First-principles data

ordered BeSe$_{0.5}$Te$_{0.5}$ in I$\bar{4}$2d
functional: r²SCAN
remark: without LO-TO splitting
top optical phonon: 568 cm⁻¹

FeSi-type PdAl, biaxially strained by -1% in the (001) plane
functional: PET-MAD-S 1.6 (machine-learned potential)
remark: without LO-TO splitting
top optical phonon: 334 cm⁻¹

ordered CaCuSi$_{0.5}$Ge$_{0.5}$ in P$\bar{6}$m2
functional: r²SCAN
remark: without LO-TO splitting
top optical phonon: 311 cm⁻¹

ScZn$_{2}$NiB in P4/mmm
functional: SevenNet-0 (machine-learned potential)
remark: without LO-TO splitting
top optical phonon: 576 cm⁻¹

Ga$_{2}$SnSi$_{3}$O$_{11}$ in P1
functional: r2SCAN+D3(BJ)
remark: without LO-TO splitting
top optical phonon: 1102 cm⁻¹

CdAs$_{2}$ in I4$_{1}$22, [110] axis strained uniaxially by -1.5%
functional: PBEsol
remark: without LO-TO splitting
top optical phonon: 253 cm⁻¹

Rh3Cu6InSn2 in C2/m, +3% shear strain between [010] and [100]
functional: PBEsol
remark: without LO-TO splitting
top optical phonon: 239 cm⁻¹

Cs$_{2}$RbGaF$_{6}$ in R$\bar{3}$
functional: PBEsol
remark: without LO-TO splitting
top optical phonon: 513 cm⁻¹

Ca2SnO4 in Pbam, -3% biaxial strain in the (001) plane
functional: PBEsol
remark: without LO-TO splitting
top optical phonon: 629 cm⁻¹

LuTaS$_{4}$ in P2/c
functional: r²SCAN
remark: without LO-TO splitting
top optical phonon: 436 cm⁻¹

Ge3TiO8 in Pmmm
functional: r²SCAN
remark: without LO-TO splitting
top optical phonon: 852 cm⁻¹

TaCo2Al in Fm-3m, -0.75% biaxial strain in the (001) plane
functional: EAM (force field)
remark: without LO-TO splitting
top optical phonon: 279 cm⁻¹

Sc2AlN3 in Immm, -0.5% uniaxial strain along [001]
functional: r²SCAN
remark: without LO-TO splitting
top optical phonon: 643 cm⁻¹

ordered Hf$_{0.5}$Zr$_{0.5}$PS in Imm2
functional: r²SCAN
remark: without LO-TO splitting
top optical phonon: 421 cm⁻¹

LuFeNO in P4/mmm
functional: HSE06
remark: without LO-TO splitting
top optical phonon: 553 cm⁻¹

BCl$_{3}$ in P6$_{3}$/m
functional: rVV10
remark: without LO-TO splitting
top optical phonon: 885 cm⁻¹

ScHfMo$_{4}$ in F$\bar{4}$3m
functional: HSE06
remark: without LO-TO splitting
top optical phonon: 318 cm⁻¹

YScZn$_{2}$ in P4/mmm
functional: PBEsol
remark: without LO-TO splitting
top optical phonon: 194 cm⁻¹

Zr$_{2}$Fe$_{2}$Al in Immm, [100] axis strained uniaxially by -3%
functional: EAM (force field)
remark: without LO-TO splitting
top optical phonon: 373 cm⁻¹

epsilon-Bi$_{2}$O$_{3}$, biaxially strained by +1.5% in the (100) plane
functional: r²SCAN
remark: without LO-TO splitting
top optical phonon: 608 cm⁻¹

ordered Ga$_{0.5}$Al$_{0.5}$As$_{0.75}$Sb$_{0.25}$ in Cmm2, [010] axis strained uniaxially by +3%
functional: MACE-MPA-0 (machine-learned potential)
remark: without LO-TO splitting
top optical phonon: 317 cm⁻¹

Rb$_{2}$TlI$_{3}$ in Immm, biaxially strained by -0.75% in the (001) plane
functional: HSE06
remark: without LO-TO splitting
top optical phonon: 84 cm⁻¹

AuGaSe$_{2}$ in P4$_{2}$/m, biaxially strained by +1% in the (110) plane
functional: PBEsol
remark: without LO-TO splitting
top optical phonon: 277 cm⁻¹

BaPdO$_{3}$ in C2/m
functional: MACE-MPA-0 (machine-learned potential)
remark: without LO-TO splitting
top optical phonon: 536 cm⁻¹

Ga2Al3P5 in I-4m2
functional: r²SCAN
remark: without LO-TO splitting
top optical phonon: 483 cm⁻¹

K$_{2}$MgZnSTe$_{2}$ in Cm, using the K$_{2}$ZnCdSTe$_{2}$ cell parameters
functional: r²SCAN
remark: without LO-TO splitting
top optical phonon: 370 cm⁻¹

TiMoGe$_{2}$Si$_{2}$ in Amm2
functional: r²SCAN
remark: without LO-TO splitting
top optical phonon: 338 cm⁻¹

Sn$_{2}$PtS$_{3}$Se$_{3}$ in P3m1
functional: SevenNet-l3i5+D3(BJ) (machine-learned potential)
remark: without LO-TO splitting
top optical phonon: 300 cm⁻¹

CaC2-type BaO$_{2}$, +3.6% [001]/[110] shear strain
functional: PBEsol
remark: without LO-TO splitting
top optical phonon: 918 cm⁻¹
measured: unstrained BaO2 (I4/mmm): highest zone-centre phonon 843 cm⁻¹ (powder, Raman)

GaAlS3 in Cc, +1.5% uniaxial strain along [001], other dimensions held
functional: PBEsol
remark: without LO-TO splitting
top optical phonon: 490 cm⁻¹

Bi$_{5}$SbWO$_{12}$ in P1, biaxially strained by +4.5% in the (010) plane
functional: r²SCAN
remark: without LO-TO splitting
top optical phonon: 837 cm⁻¹

LiO$_{8}$ in Cm, at p = 3 GPa
functional: HSE06
remark: doubtful: it relaxed to a cell whose proportions differ from the given one's by over 8%; without LO-TO splitting
top optical phonon: 1630 cm⁻¹